Computed values

Crystal; Symmetry; Method; Volume [Å³ per atom]; measured
monoclinic Au2PdPtSr8; P2/m; DFT-r2SCAN; 40.0; -
rhombohedral CCr2Rh2; R-3m; DFT-r2SCAN; 11.3; -
Y2NiB4O10; P21/c; r2SCAN+U; 9.0; -
triclinic AgCaF6Na2; P1; DFT-r2SCAN; 14.5; -
hexagonal B8Fe6V7; P6/m; DFT-r2SCAN; 9.3; -
Y3ZnGa3Ge2; P-62m; DFT-r2SCAN; 20.0; -
GdNi3Al9; R32; DFT-r2SCAN; 16.0; volume = 16.26 Å³/atom (diffraction)
orthorhombic AgO4Se; Pnma; DFT-r2SCAN; 14.8; -
tetragonal FeRh4Zn2Zr; P4/mmm; DFT-r2SCAN; 14.3; -
Sr2Pd4SnSb3; P-4m2; DFT-r2SCAN; 23.3; -
Sr2CaSnN; P4/mmm; r2SCAN+rVV10; 26.6; -
Rb2AgLuI6; Fm-3m; r2SCAN+rVV10; 41.4; -
SrCaRh; Cmce; DFT-r2SCAN; 30.5; -
AcRhF7; P21; DFT-r2SCAN; 15.9; -
hexagonal CaH6MnZn; P6_3/mmc; DFT-r2SCAN; 8.6; -
KAgZn2Cl6; C2/c; r2SCAN+rVV10; 26.4; -
tetragonal ClF4NO; I4cm; r2SCAN+rVV10; 13.7; -
Fr3IBr2; P-3m1; r2SCAN+rVV10; 53.0; -
monoclinic AgCl6Cs2V; C2/m; r2SCAN+U+rVV10; 27.9; -
orthorhombic Ca3O6Tl2; Pbam; DFT-r2SCAN; 14.1; volume = 14.08 Å³/atom (diffraction)
tetragonal CSc4Se3; I4/mmm; DFT-r2SCAN; 18.8; -
monoclinic AsAuSc4Se2; P2/m; DFT-r2SCAN; 20.8; -
MgSO4; Pmn21; DFT-r2SCAN; 10.7; MgSO4 (Pnma): volume = 11.30 Å³/atom (4 K, diffraction)
EuMn2As2; P-3m1; DFT-r2SCAN; 22.2; -